Simulation summary

Formula, Symmetry, System, Functional, Remark, Result, measured
Bi₆Ga₅In, P3m1, -2% equibiaxial strain in (0001), r2SCAN meta-GGA, doubtful, elastic strain energy 7.313 meV atom⁻¹, -
Ca₂PF, Pmmn, "+3% biaxial strain in (001), no Poisson relaxation", MACE-MPA-0 (machine-learned potential), without LO-TO splitting, top zone-centre optical mode 279 1/cm, -
SnGaSb, P3̄m1, -, HSE06 hybrid DFT, -, atomic volume 31.3 Å3/atom, -
Sn₄GeTe₅, I4, -, r2SCAN meta-GGA, -, atomic volume 31.7 Å3/atom, -
Al3Ga2PAs4, Imm2, at 0.5 GPa, GFN1-xTB (tight binding), -, atomic volume 22.2 Å3/atom, -
HgCd₂MgSSe₃, Pm, -, DFT-LDA, -, CBM effective mass 0.07 mₑ, -
InSbS₃, Cmc2₁, uniaxial strain ε = +1.2% along [010], r²SCAN+D3(BJ)-ATM, -, computed electronic band gap 0.88 eV, -
tetradymite-type Bi₂Te₂Se, -, "+3% uniaxial deformation along [11̄00], cell otherwise fixed", r²SCAN+D3(BJ)-ATM, -, computed Eg^dir 0.494 eV, "unstrained Bi2Te2Se (kawazulite, rhombohedral tetradymite-type, R-3m): band gap 0.3 eV (single crystal, 295 K, infrared reflectance with Kramers-Kronig analysis)"
Cd4Cl3FAt4, I-42m, -, BEEF-vdW, -, CBM effective mass 0.14 mₑ, -
Au₂SrO₂, I4₁/amd, -, HSE06 hybrid DFT, -, computed Eg^dir 2.377 eV, -
Ag₂BeGeO₄, I4̄, -, DFT (PBEsol), -, CBM effective mass 0.28 mₑ, -
Ba₂Sb, I4/mmm, -, r2SCAN meta-GGA, -, atomic volume 43.7 Å3/atom, -
SnCu₂Cl₆, R3, -, PET-OMAD-S+D3(BJ) (machine-learned potential), -, elastic constant C44 6.31 GPa; ν (Hill average) 0.291, -
Ir₂RuW, Amm2, -, DFT (PBEsol), -, incompressibility 376 GPa, -
Zr3IrAu2Zn3, P-62m, -, DFT (PBEsol), -, intrinsic resistivity at 300 K 60.4 μΩ cm, -
hexagonal GaInO₃, P6₃/mmc, -, r2SCAN meta-GGA, -, lowest ω_opt(Γ) (< 0 if imaginary) 86.60 1/cm; orientation-averaged phonon thermal conductivity at room temperature 24.07 W m-1 K-1; κL perpendicular to c at room temperature 24.98 W m-1 K-1; κL along the c axis at room temperature 22.26 W m-1 K-1; average lattice thermal conductivity of the isotopically pure crystal at room temperature 24.18 W m-1 K-1, -
PtCuF₆, R3̄, uniaxial strain ε = +1% along [0001], DFT (PBEsol), -, atomic volume 12.3 Å3/atom, unstrained PtCuF6 (P-1): volume 12.28 Å³/atom (diffraction)
10H-ZnS, P63mc, -1.5% biaxial strain in the (11-20) plane, DFT-LDA, -, computed Eg^dir 1.970 eV, "unstrained ZnS (zincblende, F-43m): band gap 3.66 eV (300 K)"
MnVF₆, R3̄, -, r²SCAN+rVV10, "not the ground state; doubtful: the run may have ended in a false, metastable or unconverged electronic or spin state", computed electronic band gap 0.00 eV, -
MnPd2, Immm, -, HSE06 hybrid DFT, not the ground state, DOS within ~0.2 eV of EF 0.267 states/eV per atom; near-EF spin polarization -20.50 %; largest on-site spin moment 4.476 μ_B, "MnPd2 (orthorhombic, Pnma): ordered moment 4 μB (powder, for Mn, sample with 32 at% Mn, neutron diffraction)"
Sc2SnSb, R-3m, -, HISS, -, DOS within ~0.2 eV of EF 0.341 states/eV per atom; mean Fermi velocity ⟨vF⟩ 6.701 10⁵ m/s; isotropic shear modulus μ (Hill approximation) 23.16 GPa; VRH-averaged elastic modulus E 62.44 GPa; elastic constant C11 91.68 GPa; elastic constant C12 49.59 GPa, -
L12 InPt₃, -, -, optPBE-vdW, -, computed electronic band gap 0.00 eV, "band gap 0 eV (Cu3Au type, a metal, no gap)"
Zn₂Cd₃Te₅, R3m, -, optB88-vdW, doubtful: it includes the strain energy of another functional's geometry, formation energy -0.41 eV per atom, -
Nb2Zr4B3C, C2, -, HSE06 hybrid DFT, -, formation energy -0.51 eV per atom, -